DFT results

At the DFT-r2SCAN level, rutile ZnF2 (P42/mnm) shows a lattice constant a of 4.703 Å and a lattice constant c of 3.127 Å. Measurements on it find a = 4.703, c = 3.134 Å (296 K).

At the revTPSS level, cubic Sn3Y shows a density of states within about 0.4 eV of the Fermi level of 0.511 states/eV per atom.